Simulation summary

La2SnSe in R-3m
functional: r²SCAN+rVV10
magnetic moment per atom: 0.00 μB per atom

V3Ga2C in P4132
functional: r2SCAN
theoretical density: 7.02 g cm⁻³
formation energy ΔE_cp relative to the most competing phases: 27 meV atom⁻¹
cohesive energy of the solid: 5.02 eV/atom
total DOS at the Fermi energy: 0.46 per eV per atom

Ta4AlC3 in P63/mmc
functional: OFR2
modulus of rigidity: 154 GPa
elastic modulus (E): 383 GPa
lab value: shear modulus 132 GPa, Young's modulus 324 GPa (β, 413 MAX phase)

BaSrY4O8 in Pmc21
functional: r2SCAN
formation enthalpy: -3.60 eV/atom

ZrMnGe in Pnma
functional: r2SCAN
magnetic moment per atom: 0.00 μB per atom

Si5O(PO4)6 in R-3
functional: r²SCAN+rVV10
calculated energy band gap: 6.63 eV

Pt2CuIn in P4/mmm
functional: r2SCAN
volume per atom: 15.4 Å³ per atom

FeGa6Si2 in P-62m
functional: r2SCAN
volume per atom: 15.9 Å³ per atom

C6H6O8N4 in P21/c
functional: r²SCAN+rVV10
bulk modulus B: 15 GPa

Y3ZnN in Pnma
functional: r2SCAN
theoretical density: 5.41 g cm⁻³
formation energy ΔE_cp relative to the most competing phases: -30 meV atom⁻¹
cohesive energy of the solid: 4.70 eV/atom
total DOS at the Fermi energy: 0.10 per eV per atom

L11 PtCu in R-3m
functional: r2SCAN
formation enthalpy: -0.18 eV/atom

rock-salt potassium bromide
functional: r²SCAN+rVV10
theoretical density: 2.83 g cm⁻³
cohesive energy of the solid: 3.18 eV/atom
lab value: density 2.744 g/cm³ (298 K), cohesive energy 142.1 kcal/mol (rocksalt, single crystal, atomization enthalpy from heat of formation)

chalcopyrite zinc tin phosphide(111) slab
functional: r2SCAN
remark: may be polar
γ_surf: 0.96 J m-2

ZnAlON in Pca21
functional: r2SCAN
modulus of rigidity: 82 GPa
elastic modulus (E): 213 GPa

Cs4InI5(001) slab in I4
functional: r²SCAN+rVV10
γ_surf: 0.14 J m-2

LiBa2Fe2N3(131) slab in C2/c
functional: r2SCAN
γ_surf: 0.82 J m-2